## Mg4NiRh (Cmmm), (010) plane strained biaxially by -3%, remaining dimensions unchanged
hybrid DFT (HSE06) results
theoretical band gap: 0.00 eV

## ilmenite-type MgGeO3 (R-3), +1% uniaxial strain along [0001]
hybrid DFT (HSE06) results
theoretical band gap: 5.87 eV
experiment: unstrained MgGeO3 (Pbca): optical gap = 5.68 eV (polycrystal, 295 K, diffuse reflectance)

## SnGeBi2Te5 (R3m), +2.4% uniaxial strain along [1-100]
hybrid DFT (HSE06) results
theoretical band gap: 0.31 eV

## YAt3 (Cmcm)
HSE06+D3(BJ) results
theoretical band gap: 1.86 eV

## In2B2P3As (R3m)
HISS results
theoretical band gap: 0.36 eV

## TiTaGaC (P-3m1)
rev-vdW-DF2 results
theoretical band gap: 0.00 eV

## ThCr2Si2-type SrCo2Si2, (001)-plane biaxial strain: +1%
hybrid DFT (HSE06) results
theoretical band gap: 0.00 eV

## ordered AlAs0.25Sb0.75 (P3m1), uniaxial strain ε = +3% along [0001]
hybrid DFT (HSE06) results
theoretical band gap: 0.90 eV

## KCuS (P-6m2)
hybrid DFT (HSE06) results
theoretical band gap: 1.60 eV

## Zr2As (I4/mmm), uniaxially strained by +2% along [001], zero transverse strain
hybrid DFT (HSE06) results
theoretical band gap: 0.00 eV

## K2Mg2PAs (P4mm)
DFT (LDA) results
theoretical band gap: 1.24 eV

## HfTaGe4 (C2/m)
DFT (r2SCAN) results
theoretical band gap: 0.00 eV

## SrPdAs (P63/mmc)
HSE12s results
theoretical band gap: 0.00 eV

## clausthalite (PbSe), under +3.6% shear between [001] and [110]
hybrid DFT (HSE06) results
theoretical band gap: 0.53 eV
experiment: unstrained PbSe (Fm-3m): band gap = 0.28 eV (direct)

## SrMgZnGa2 (I-4m2), (110)-plane biaxial strain: -0.75%
hybrid DFT (HSE06) results
theoretical band gap: 0.00 eV

## CuSi (Pm-3m)
DFT-PBEsol results
theoretical band gap: 0.00 eV

## MoNbAl2 (P4/mmm)
DFT-PBEsol results
theoretical band gap: 0.00 eV

## Ga2Al3Sb3As2 (Imm2)
DD-RSH-CAM results
theoretical band gap: 1.34 eV

## WRu2Li (Fm-3m)
hybrid DFT (HSE06) results
theoretical band gap: 0.00 eV

## Ni2In2SnSb (P-4m2), same cell size and shape as Au2In2SnSb
DFT (r2SCAN) results
theoretical band gap: 0.00 eV

## MgHgCdS3 (Imm2)
mTASK results
theoretical band gap: 2.46 eV

## SnSi2 (I41/amd)
hybrid DFT (HSE06) results
theoretical band gap: 0.62 eV

## HfMo3C2N2 (P3m1)
hybrid DFT (HSE06) results
theoretical band gap: 0.00 eV

## Mg4LaCd (P4/mmm)
hybrid DFT (HSE06) results
theoretical band gap: 0.00 eV

## MgCdHgSe3 (Imm2)
r2SCAN0 results
theoretical band gap: 2.33 eV

## Li3PTe4 (I-42m)
HISS results
theoretical band gap: 1.99 eV

## YCu3P (I4mm), same cell size and shape as YRh3P
HSEsol+SOC results
theoretical band gap: 0.00 eV

## cinnabar-type CdTe (P3121), +0.5% uniaxial strain along [1-100]
hybrid DFT (HSE06) results
theoretical band gap: 0.86 eV
experiment: unstrained CdTe (F-43m): band gap = 1.45 eV (bulk)

## Mg2Cd2Se2TeS (P1)
hybrid DFT (HSE06) results
theoretical band gap: 2.41 eV

## W2SeS2Te (Cm), uniaxial strain ε = +0.5% along [001]
HSE12s results
theoretical band gap: 0.71 eV

## Na2AgAuSe2 (P-6m2)
DFT (LDA) results
theoretical band gap: 0.00 eV

## SnPt2S2TeSe3 (Cm)
HSE06+D3(BJ) results
remark: doubtful: the gap is so narrow that the bands may be crossed or inverted
theoretical band gap: 0.08 eV